{"formula": "MoTiNbS6", "sg": "P3m1", "case": "-1% (0001) biaxial strain", "xc": "r2SCAN+D3(BJ)", "a-axis lattice constant [Å]": 3.243, "lattice parameter c [Å]": 18.15, "density ρ [g/cc]": 4.310, "nearest-neighbor distance averaged over all atoms [Å]": 2.425, "distance from titanium to the closest atom in its first coordination shell [Å]": 2.407, "longest Ti bond length in the first coordination shell [Å]": 2.409}
{"formula": "anatase TiO2", "sg": "I41/amd", "experimental value": "a = 3.785, c = 9.494 Å (powder XRD), density = 3.9 g/cm³ (anatase, theoretical density)", "xc": "hybrid DFT (HSE06)", "a-axis lattice constant [Å]": 3.762, "lattice parameter c [Å]": 9.602, "density ρ [g/cc]": 3.903, "nearest-neighbor distance averaged over all atoms [Å]": 1.928, "distance from titanium to the closest atom in its first coordination shell [Å]": 1.928, "longest Ti bond length in the first coordination shell [Å]": 1.980}
{"formula": "Mg4SSe2Te", "sg": "C222", "case": "-1.6% uniaxial strain along [001]", "xc": "DFT (r2SCAN)", "a-axis lattice constant [Å]": 6.021, "unit-cell parameter b [Å]": 18.16, "lattice parameter c [Å]": 11.77, "density ρ [g/cc]": 3.212, "nearest-neighbor distance averaged over all atoms [Å]": 2.536, "distance from sulfur to the closest atom in its first coordination shell [Å]": 2.467}
{"formula": "PtCo", "sg": "P-3m1", "case": "-0.5% (0001) biaxial strain", "experimental value": "unstrained PtCo (P4/mmm): density = 15.5 g/cm³ (permanent magnet grade)", "xc": "DFT-PBEsol", "a-axis lattice constant [Å]": 2.646, "lattice parameter c [Å]": 8.563, "density ρ [g/cc]": 16.25, "nearest-neighbor distance averaged over all atoms [Å]": 2.503, "distance from cobalt to the closest atom in its first coordination shell [Å]": 2.394, "longest Co bond length in the first coordination shell [Å]": 2.646}
{"formula": "ordered Hg0.5Cd0.5Se0.5Te0.5", "sg": "P-4m2", "xc": "DFT (r2SCAN)", "a-axis lattice constant [Å]": 4.524, "lattice parameter c [Å]": 12.61, "density ρ [g/cc]": 6.689, "nearest-neighbor distance averaged over all atoms [Å]": 2.738}
{"formula": "GaAlCuCo2Ti", "sg": "Pmm2", "case": "Pmm2 chemical order, 50% hetero-pairs", "xc": "DFT (r2SCAN)", "a-axis lattice constant [Å]": 2.908, "unit-cell parameter b [Å]": 4.094, "lattice parameter c [Å]": 12.46, "density ρ [g/cc]": 7.300, "nearest-neighbor distance averaged over all atoms [Å]": 2.476}
{"formula": "Sc4CSeS2", "sg": "P-1", "case": "-1.2% (001) biaxial strain", "xc": "DFT (r2SCAN)", "a-axis lattice constant [Å]": 7.094, "unit-cell parameter b [Å]": 7.178, "lattice parameter c [Å]": 7.335, "density ρ [g/cc]": 4.124, "nearest-neighbor distance averaged over all atoms [Å]": 2.445, "distance from carbon to the closest atom in its first coordination shell [Å]": 2.301}
{"formula": "Ru2YGeP", "sg": "I4mm", "xc": "DFT (r2SCAN)", "a-axis lattice constant [Å]": 4.124, "lattice parameter c [Å]": 9.729, "density ρ [g/cc]": 7.920, "nearest-neighbor distance averaged over all atoms [Å]": 2.501}
{"formula": "C4H5N3O2", "sg": "P1", "case": "at 2 GPa", "experimental value": "C4H5N3O2 (P1): a = 3.898, b = 5.723, c = 6.267 Å (single crystal, 104.8 K, single-crystal X-ray diffraction, on the paper's own axes)", "xc": "HSE06+D3", "a-axis lattice constant [Å]": 3.878, "unit-cell parameter b [Å]": 5.508, "lattice parameter c [Å]": 5.852, "density ρ [g/cc]": 1.753, "nearest-neighbor distance averaged over all atoms [Å]": 1.168, "distance from carbon to the closest atom in its first coordination shell [Å]": 1.078}
{"formula": "ordered GaSe0.5S0.5", "sg": "Cm", "xc": "HSE06+D3", "a-axis lattice constant [Å]": 9.941, "unit-cell parameter b [Å]": 3.695, "lattice parameter c [Å]": 5.591, "density ρ [g/cc]": 4.209, "nearest-neighbor distance averaged over all atoms [Å]": 2.382, "interaxial angle β in the conventional cell [deg]": 105.8}
{"formula": "NbW5Mo", "sg": "Fmm2", "case": "+2% biaxial strain in the (010) plane", "xc": "DFT (r2SCAN)", "a-axis lattice constant [Å]": 3.241, "unit-cell parameter b [Å]": 4.424, "lattice parameter c [Å]": 32.20, "density ρ [g/cc]": 15.94, "nearest-neighbor distance averaged over all atoms [Å]": 2.742, "distance from tungsten to the closest atom in its first coordination shell [Å]": 2.742}
{"formula": "In4Al3P5As2", "sg": "R3m", "case": "at 6 GPa", "xc": "hybrid DFT (HSE06)", "a-axis lattice constant [Å]": 3.983, "lattice parameter c [Å]": 68.50, "density ρ [g/cc]": 4.471, "nearest-neighbor distance averaged over all atoms [Å]": 2.399, "distance from phosphorus to the closest atom in its first coordination shell [Å]": 2.309, "longest P bond length in the first coordination shell [Å]": 2.503}
{"formula": "Pd3Ba2O5", "sg": "Cmmm", "case": "at 15 GPa", "xc": "DFT (r2SCAN)", "a-axis lattice constant [Å]": 4.021, "unit-cell parameter b [Å]": 20.30, "lattice parameter c [Å]": 3.434, "density ρ [g/cc]": 7.984, "nearest-neighbor distance averaged over all atoms [Å]": 2.122, "distance from oxygen to the closest atom in its first coordination shell [Å]": 1.982}
{"formula": "CeAsSb", "sg": "P4/nmm", "xc": "DFT-PBEsol", "a-axis lattice constant [Å]": 4.174, "lattice parameter c [Å]": 8.417, "density ρ [g/cc]": 7.629, "nearest-neighbor distance averaged over all atoms [Å]": 2.911}
{"formula": "Ni3Au2Zn3", "sg": "P-4m2", "case": "-1.5% uniaxial strain along [001]", "xc": "DFT (r2SCAN)", "a-axis lattice constant [Å]": 3.775, "lattice parameter c [Å]": 7.413, "density ρ [g/cc]": 12.04, "nearest-neighbor distance averaged over all atoms [Å]": 2.621, "distance from gold to the closest atom in its first coordination shell [Å]": 2.602, "longest Au bond length in the first coordination shell [Å]": 2.690}
{"formula": "Pt4Mo", "sg": "I4/m", "case": "+2.4% (001) biaxial strain", "xc": "DFT (r2SCAN)", "a-axis lattice constant [Å]": 6.392, "lattice parameter c [Å]": 3.805, "density ρ [g/cc]": 18.71, "nearest-neighbor distance averaged over all atoms [Å]": 2.745, "distance from molybdenum to the closest atom in its first coordination shell [Å]": 2.751, "longest Mo bond length in the first coordination shell [Å]": 2.868}
{"formula": "Ba3In4O9", "sg": "R32", "xc": "DFT (r2SCAN)", "a-axis lattice constant [Å]": 5.919, "lattice parameter c [Å]": 24.51, "density ρ [g/cc]": 6.803, "nearest-neighbor distance averaged over all atoms [Å]": 2.255}
{"formula": "Bi4Ge3O12 (BGO)", "sg": "I4/mmm", "case": "uniaxial [110] strain of +4.5%", "experimental value": "unstrained Bi4Ge3O12 (phase not stated): density = 7.13 g/cm³ (cubic)", "xc": "r2SCAN+D3(BJ)", "a-axis lattice constant [Å]": 3.792, "lattice parameter c [Å]": 31.75, "density ρ [g/cc]": 9.068, "nearest-neighbor distance averaged over all atoms [Å]": 2.006, "distance from oxygen to the closest atom in its first coordination shell [Å]": 1.742, "longest O bond length in the first coordination shell [Å]": 2.286}
{"formula": "GaYN2", "sg": "P3m1", "case": "at 3 GPa", "xc": "DFT (r2SCAN)", "a-axis lattice constant [Å]": 3.508, "lattice parameter c [Å]": 5.451, "density ρ [g/cc]": 5.334, "nearest-neighbor distance averaged over all atoms [Å]": 2.014, "average distance from the Y site to its 4 nearest neighbors [Å]": 2.193}
{"formula": "Hf4AuGeC2", "sg": "P-6m2", "case": "-3% biaxial strain in the (0001) plane", "xc": "DFT (r2SCAN)", "a-axis lattice constant [Å]": 3.194, "lattice parameter c [Å]": 14.03, "density ρ [g/cc]": 13.50, "nearest-neighbor distance averaged over all atoms [Å]": 2.406, "distance from carbon to the closest atom in its first coordination shell [Å]": 2.242, "longest C bond length in the first coordination shell [Å]": 2.252}
{"formula": "α-zinc pyrovanadate", "experimental value": "a = 7.428, b = 8.329, c = 10.089 Å (alpha, monoclinic, 300 K, powder XRD, on the paper's own axes)", "xc": "DFT (r2SCAN)", "a-axis lattice constant [Å]": 7.459, "unit-cell parameter b [Å]": 8.285, "lattice parameter c [Å]": 10.12, "density ρ [g/cc]": 3.938, "nearest-neighbor distance averaged over all atoms [Å]": 1.746, "interaxial angle β in the conventional cell [deg]": 111.6}
{"formula": "monoclinic aluminium niobate", "case": "uniaxial [010] strain of +1.6%", "experimental value": "AlNbO4 (C2/m): a = 12.156, b = 3.735, c = 6.489 Å (X-ray powder diffraction, on the paper's own axes)", "xc": "DFT (r2SCAN)", "a-axis lattice constant [Å]": 12.06, "unit-cell parameter b [Å]": 3.824, "lattice parameter c [Å]": 6.461, "density ρ [g/cc]": 4.300, "nearest-neighbor distance averaged over all atoms [Å]": 1.860, "distance from aluminum to the closest atom in its first coordination shell [Å]": 1.836}
{"formula": "Cu2Sc2Ba3O5S2", "sg": "I4/mmm", "case": "-1% (110) biaxial strain", "experimental value": "unstrained Cu2Sc2Ba3O5S2 (I4/mmm): a = 4.146 Å (powder XRD)", "xc": "DFT (r2SCAN)", "a-axis lattice constant [Å]": 4.138, "lattice parameter c [Å]": 26.92, "density ρ [g/cc]": 5.570, "nearest-neighbor distance averaged over all atoms [Å]": 2.304, "distance from barium to the closest atom in its first coordination shell [Å]": 2.676, "longest Ba bond length in the first coordination shell [Å]": 3.063}
{"formula": "RuSe4", "sg": "C2/m", "case": "+3% (001) biaxial strain", "xc": "r2SCAN+rVV10", "a-axis lattice constant [Å]": 12.12, "unit-cell parameter b [Å]": 3.904, "lattice parameter c [Å]": 4.796, "density ρ [g/cc]": 6.276, "nearest-neighbor distance averaged over all atoms [Å]": 2.444, "distance from selenium to the closest atom in its first coordination shell [Å]": 2.414}
{"formula": "Sn2In3PdAg2Cu4", "sg": "Pm", "case": "uniaxial [001] strain of +3%", "xc": "DFT (r2SCAN)", "a-axis lattice constant [Å]": 7.551, "unit-cell parameter b [Å]": 4.318, "lattice parameter c [Å]": 14.71, "density ρ [g/cc]": 8.169, "nearest-neighbor distance averaged over all atoms [Å]": 2.604, "distance from tin to the closest atom in its first coordination shell [Å]": 2.542}
{"formula": "Ti4HfN", "sg": "C2/c", "case": "+3.6% (010) biaxial strain", "xc": "DFT (r2SCAN)", "a-axis lattice constant [Å]": 13.74, "unit-cell parameter b [Å]": 5.059, "lattice parameter c [Å]": 5.891, "density ρ [g/cc]": 6.453, "nearest-neighbor distance averaged over all atoms [Å]": 2.227, "distance from hafnium to the closest atom in its first coordination shell [Å]": 2.938}
{"formula": "C7H6N4S", "sg": "P-1", "case": "at 0.5 GPa", "xc": "r2SCAN+D3(BJ)", "a-axis lattice constant [Å]": 3.746, "unit-cell parameter b [Å]": 8.495, "density ρ [g/cc]": 1.607, "nearest-neighbor distance averaged over all atoms [Å]": 1.227, "distance from carbon to the closest atom in its first coordination shell [Å]": 1.087, "longest C bond length in the first coordination shell [Å]": 1.482}
{"formula": "ordered Zn0.6Hg0.4S0.8Te0.2", "sg": "Imm2", "case": "+1.6% (001) biaxial strain", "xc": "DFT (r2SCAN)", "a-axis lattice constant [Å]": 4.094, "unit-cell parameter b [Å]": 4.133, "lattice parameter c [Å]": 28.24, "density ρ [g/cc]": 5.929, "nearest-neighbor distance averaged over all atoms [Å]": 2.440, "distance from tellurium to the closest atom in its first coordination shell [Å]": 2.602}
{"formula": "α-krypton difluoride", "case": "at 4 GPa", "experimental value": "KrF2 (I4/mmm) at ambient pressure: a = 4.179, c = 6.489 Å (single crystal, 148 K, single-crystal X-ray diffraction); KrF2 (solid) at ambient pressure: density = 3.3 g/cm³", "xc": "HSE06+D3", "a-axis lattice constant [Å]": 3.887, "lattice parameter c [Å]": 6.375, "density ρ [g/cc]": 4.200, "nearest-neighbor distance averaged over all atoms [Å]": 1.871, "distance from fluorine to the closest atom in its first coordination shell [Å]": 1.871, "longest F bond length in the first coordination shell [Å]": 1.871}
{"formula": "Cs2Cu2ZrTe4", "sg": "P2", "case": "C222 order with 100% unlike pairs", "xc": "DFT (r2SCAN)", "a-axis lattice constant [Å]": 6.297, "unit-cell parameter b [Å]": 6.297, "lattice parameter c [Å]": 8.384, "density ρ [g/cc]": 5.359, "nearest-neighbor distance averaged over all atoms [Å]": 2.961}
{"formula": "C12H4P2Se2", "sg": "P-1", "case": "at 4 GPa", "xc": "HSE06+D3", "a-axis lattice constant [Å]": 3.657, "unit-cell parameter b [Å]": 8.002, "lattice parameter c [Å]": 16.69, "density ρ [g/cc]": 2.546, "nearest-neighbor distance averaged over all atoms [Å]": 1.323, "distance from carbon to the closest atom in its first coordination shell [Å]": 1.076}
{"formula": "Ag3Pt", "sg": "Pm-3m", "xc": "DFT (r2SCAN)", "a-axis lattice constant [Å]": 4.055, "density ρ [g/cc]": 12.91, "nearest-neighbor distance averaged over all atoms [Å]": 2.868, "distance from platinum to the closest atom in its first coordination shell [Å]": 2.868, "longest Pt bond length in the first coordination shell [Å]": 2.868}